Calculated properties

According to r²SCAN+rVV10, orthorhombic ReCoP (Pnma, No. 62) has a ΔEf of -0.32 eV/atom. According to r²SCAN+U, Co3Se4O10Cl2 (C2/m) has a volumetric mass density of 4.21 g/cm3 and a formation energy with respect to competing phases of -8 meV atom⁻¹. At the DFT (r2SCAN) level, rhombohedral LuY2H4 (R-3m, No. 166) shows a calculated Eg of 0.00 eV. According to DD-RSH-CAM with spin-orbit coupling, hexagonal BaAgP (P63/mmc, No. 194) has a calculated DD-RSH-CAM minimum direct gap minus fundamental gap of 0.38 eV. According to diffusion Monte Carlo on cohesion (with LDA's fixed nodes, against r²SCAN+rVV10), rhombohedral CsICl2 (R-3m, No. 166) has a DMC correction to the cohesive energy of -0.11 eV/atom. At the DFT (r2SCAN) level, rhombohedral MgCd (R-3m, No. 166) shows a magnetic moment per atom of 0.00 μB/atom. According to DFT (r2SCAN), triclinic Fe3Ni5Si6B2 (P1, No. 1) has a ΔEf of -0.27 eV/atom. According to r²SCAN+rVV10, tetragonal Cs4CrP2Cl (I4/m, No. 87) has a volumetric mass density of 4.22 g/cm3, an E_coh of 2.76 eV/atom and a density of states at the Fermi level of 0.266 per eV per atom. At the r²SCAN+rVV10 level, CrZrF6 (I4/mmm) shows a ΔEf of -3.50 eV/atom. At the DFT (r2SCAN) level, trigonal SrMg2Sb2 (P-3m1, No. 164) shows a volume of 30.4 A^3/atom. In experiments on it, the volume is 29.96 Å³/atom (diffraction). At the r²SCAN+rVV10 level, orthorhombic Rb5NaSe3 (Imm2, No. 44) shows a magnetic moment per atom of 0.00 μB/atom. At the DFT (r2SCAN) level, orthorhombic Co3V3O8 (Imm2, No. 44) shows a volume of 10.4 A^3/atom.